PET-MAD-S 1.6 (machine-learned potential) run on HfAgZn (space group No. 189), neutral Ag-on-Hf antisite defect, vs. pure elements, 27 atoms/cell finished: formation energy E_f = 0.67 eV
PET-OMat-S (machine-learned potential) run on Co₂Pt₂Ni₅ (space group No. 12) finished: E_f = -0.05 eV per atom
DFT-r2SCAN run on V₂AlN (space group No. 194), neutral Al vacancy, 32-atom simulation cell finished: mean outward relaxation of the nearest neighbours around the defect = 0.000 Å, displacement d_max of the most displaced host atom = 0.042 Å
DFT-r2SCAN run on Nb3Ge2 (space group P4/mbm), (100) surface, 10.2 Å film finished: vacuum work function = 4.27 eV
DFT-r2SCAN run on Ga₄NAs₃ (space group No. 38), neutral N vacancy, 32-atom simulation cell finished: electronic DOS in a window of about ±0.4 eV centered on the Fermi energy = 0.125 states/eV per atom
DFT-HSE06 run on SrRuSi3 (space group I4mm), neutral Si-on-Ru antisite, 25-atom cell finished: electronic DOS in a window of about ±0.4 eV centered on the Fermi energy = 0.323 states/eV per atom
DFT-HSE06 run on Y₃Ag₂Al (space group No. 123) finished: electronic DOS in a window of about ±0.4 eV centered on the Fermi energy = 0.485 states/eV per atom
DFT-r2SCAN run on Ga₇P₂As₃Sb₂ (space group No. 1), neutral Sb vacancy (site 1 of 2), vs. pure elements, 28 atoms/cell finished: formation energy E_f = 2.99 eV
BEEF-vdW run on Ta₅Mo₄Co, (110)-oriented slab, thickness ≈ 9 Å, Ni substituted for the outermost Co finished: vacuum work function = 4.81 eV
DFT-HSE06 run on Sc₄GaGeC₂ (space group No. 187), (112̄0) face, slab thickness = 6.5 Å (remark: doubtful) finished: electronic DOS in a window of about ±0.2 eV centered on the Fermi energy = 0.219 states/eV per atom
DFT-r2SCAN run on Hf₄NbN₅ (space group No. 87), (001) face, slab thickness = 4.5 Å finished: specific surface energy = 1.54 J/m2
vdW-DF2 run on 6H-BaRuO₃ (space group No. 194) (remark: doubtful: it includes the strain energy of another functional's geometry) finished: E_f = -2.21 eV per atom
optB88-vdW run on La₅CS₄ (space group No. 87) (remark: doubtful: it includes the strain energy of another functional's geometry) finished: E_f = -1.95 eV per atom
r²SCAN+D3(BJ) run on V₂S (space group No. 129), two-dimensional (2D) nanosheet, 1-layer finished: mean nearest-neighbour (NN) spacing = 2.414 Å, vertical height h between the lowest and highest atoms = 6.341 Å, lattice constant a = 3.062 Å
r²SCAN+D3(BJ) run on YbSi₃ (space group No. 139), neutral Yb vacancy (12-fold site), 64-atom simulation cell (remark: doubtful) finished: electronic DOS in a window of about ±0.4 eV centered on the Fermi energy = 0.772 states/eV per atom
r²SCAN+D3(BJ)+SOC run on CuSiO3 (space group Pmma), Sc substituting for Cu, 25% Sc (remark: not the ground state; doubtful: the moment doesn't fit the electron count, so bands are partly filled on this k-mesh) finished: total spin magnetic moment of the cell = 1.219 μB, maximum site-projected spin moment = 0.645 μB, largest single-atom μ_orb (magnitude) = 0.025 μB
OFR2 run on In₂B₃N₅ (space group No. 8), neutral N vacancy (site 4 of 5), vs. pure elements, 30 atoms/cell (remark: doubtful: it includes the strain energy of another functional's geometry) finished: formation energy E_f = 0.97 eV
SevenNet-0 (machine-learned potential) run on BaSrSbI (space group No. 160) finished: Voigt–Reuss–Hill shear modulus = 13.04 GPa, VRH-averaged elastic modulus E = 34.26 GPa, C11 = 55.65 GPa, C12 = 23.01 GPa, C13 = 21.66 GPa, C33 = 37.66 GPa
DSH run on B-Ta₂O₅, Ag-for-Ta substitution, substituted fraction x = 1/8 finished: calculated E_LUMO − E_HOMO = 2.537 eV
PET-OMat-S (machine-learned potential) run on TaNi₄Ga (space group No. 12) finished: volume per atom = 12.5 Å3/atom
HSEsol+SOC run on BiSbO₄ (space group No. 88) (remark: doubtful: the cell is unstable against strain in DFT) finished: C11 = 211.0 GPa, C12 = 162.0 GPa, C13 = 86.04 GPa, C33 = 181.5 GPa, C44 = 29.71 GPa
r²SCAN+SOC run on Ba₂MgAg₇ (space group No. 115), Au-for-Mg substitution, substituted fraction x = 1/4 (remark: doubtful: it includes the strain energy of another functional's geometry) finished: ΔE_sub = -0.35 eV
DFT-HSE06 run on cubic MgO₂, Pb-for-Mg substitution, substituted fraction x = 1/16 finished: calculated largest Eg near the Fermi energy = 4.463 eV, calculated E_LUMO − E_HOMO = 4.463 eV; vs experiment: MgO2 (Pa-3): optical gap 4.41 eV (nanostructure, UV-Vis absorption)
DFT-r2SCAN run on Hf₂SnSb₃ (space group No. 115) finished: electronic DOS in a window of about ±0.4 eV centered on the Fermi energy = 0.330 states/eV per atom